{"formula": "O₁₀Ta₃V", "sg": "Pm", "case": "+0.8% biaxial strain parallel to (001)", "xc": "PBEsol", "remark": "doubtful: the cells may differ in a second way, such as a distortion that only some of them made, so their differences needn't come from the stated change", "lattice constant c [Å]": 12.64, "density [g/cm³]": 6.629, "mean distance to the nearest neighbour [Å]": 1.862, "shortest distance from Ta to its first shell of neighbours [Å]": 1.850, "longest distance from Ta to its first shell of neighbours [Å]": 2.225, "strain normal to the (001) plane [%]": -0.596}
{"formula": "MgNbO₆Ta", "sg": "P4̄2₁m", "case": "-1.2% biaxial strain parallel to (001)", "xc": "PET-OMat-S (machine-learned potential)", "energy relative to the unstrained cell [meV/atom]": 3.255, "mean in-plane stress, positive in tension [GPa]": -3.722}
{"formula": "Al₃C₃Mn₄Sc₂", "sg": "Cmcm", "xc": "PBE", "formation energy [eV/atom]": -0.42}
{"formula": "In2B5AlN8", "sg": "P3m1", "case": "+1% biaxial strain in the (0001) plane", "xc": "MACE-MPA-0 (machine-learned potential)", "energy relative to the unstrained cell [meV/atom]": 1.795, "mean in-plane stress, positive in tension [GPa]": 3.396}
{"formula": "MgO₇Zn₆", "sg": "C2/m", "case": "under uniaxial strain of -2.4% in the [010] direction", "xc": "PBEsol", "theoretical smallest direct gap [eV]": 1.114}
{"formula": "Cu₂MgSnTe₄", "sg": "I4̄", "xc": "PBE+D2", "remark": "doubtful: it includes the strain energy of another functional's geometry", "formation energy [eV/atom]": -0.22}
{"formula": "SSeV", "case": "sheet, -0.5% in-plane biaxial strain", "xc": "LDA", "density of states within about 0.2 eV of the Fermi level [states/eV per atom]": 0.770, "largest spin moment on one atom [μB]": 0.000}
{"formula": "zinc-blende indium monoantimonide", "case": "under uniaxial strain of -1% in the [111] direction", "xc": "r²SCAN", "remark": "without LO-TO splitting", "highest zone-center phonon frequency [cm-1]": 176, "experimental value": "unstrained InSb (F-43m): highest zone-centre phonon = 179.5 cm⁻¹ (300 K, THz-TDS and far-FTIR reflectivity)"}
{"formula": "CoCu₂Ni", "sg": "P3m1", "case": "-2.4% biaxial strain parallel to (0001)", "xc": "r²SCAN", "density of states within about 0.2 eV of the Fermi level [states/eV per atom]": 0.522, "spin polarisation near the Fermi level [%]": -40.27, "largest spin moment on one atom [μB]": 1.825}
{"formula": "BiO₆Pb₂Ta", "sg": "P4/mmm", "case": "at 3 GPa", "xc": "PBEsol", "density of states within about 0.2 eV of the Fermi level [states/eV per atom]": 0.173}
{"formula": "ordered Mg₀.₅Zn₀.₅O", "sg": "Pmc2₁", "case": "under uniaxial strain of -1.6% in the [100] direction", "xc": "r²SCAN", "energy relative to the unstrained cell [meV/atom]": 1.350, "uniaxial stress, positive in tension [GPa]": -2.188}
{"formula": "vanadium(IV) sulfide", "case": "sheet, -1.2% in-plane biaxial strain", "xc": "PBEsol", "work function [eV]": 5.49}
{"formula": "AlB2-type titanium diboride", "case": "at 8 GPa", "xc": "PBE", "volume [Å³/atom]": 8.3, "experimental value": "TiB2 (P6/mmm) at ambient pressure: volume = 8.59 Å³/atom (diffraction)"}
{"formula": "BN", "sg": "P-6m2", "case": "-3% uniaxial strain along [11-20]", "xc": "GFN1-xTB (tight binding)", "volume [Å³/atom]": 9.1, "experimental value": "unstrained BN (F-43m): volume = 5.91 Å³/atom (diffraction)"}
{"formula": "B2 potassium iodide", "case": "+0.8% biaxial strain parallel to (110)", "xc": "PET-OMAD-S+D3(BJ) (machine-learned potential)", "volume [Å³/atom]": 35.1, "experimental value": "unstrained KI (Fm-3m): volume = 43.78 Å³/atom (diffraction)"}
{"formula": "Cd₆Se₅Te", "sg": "Cm", "xc": "bond-order (force field)", "bulk modulus [GPa]": 49}
{"formula": "Fe₁₂PdPt₃", "sg": "I4/mmm", "xc": "EAM (force field)", "lowest optical phonon at the zone centre (negative if imaginary) [cm⁻¹]": 71.10}
{"formula": "Ag₃Al₄Cu₃La₂", "sg": "Amm2", "case": "under uniaxial strain of -0.8% in the [010] direction", "xc": "PET-OMAD-S (machine-learned potential)", "volume [Å³/atom]": 18.0}
{"formula": "Al₂As₄Ga₄PSb", "sg": "C2", "case": "-2% biaxial strain parallel to (001)", "xc": "PBEsol", "theoretical band gap [eV]": 0.56}
{"formula": "P₄Te₃", "sg": "R3̄m", "xc": "r²SCAN", "remark": "doubtful", "density of states within about 0.2 eV of the Fermi level [states/eV per atom]": 0.142}
{"formula": "Hf5ZrN6", "sg": "P2/m", "xc": "PBEsol", "density of states within about 0.4 eV of the Fermi level [states/eV per atom]": 0.295}
{"formula": "CdCsN₃O₆", "sg": "R3", "xc": "PBE0@PBE", "theoretical band gap [eV]": 4.92}
{"formula": "zinc-blende gallium mononitride", "sg": "F4̄3m", "case": "under uniaxial strain of +1.5% in the [111] direction", "xc": "PBE", "energy relative to the unstrained cell [meV/atom]": 2.702, "uniaxial stress, positive in tension [GPa]": 5.016}
{"formula": "gamma-magnesium dihydride", "case": "+2% equibiaxial strain in (001), other strain components zero", "xc": "PBE", "lowest optical phonon at the zone centre (negative if imaginary) [cm⁻¹]": 169.4, "mean electronic relative permittivity": 3.999, "long-wavelength refractive index (mean over directions)": 2.000, "experimental value": "unstrained MgH2 (P42/mnm): refractive index = 1.96 (at 589 nm, greatest principal value)"}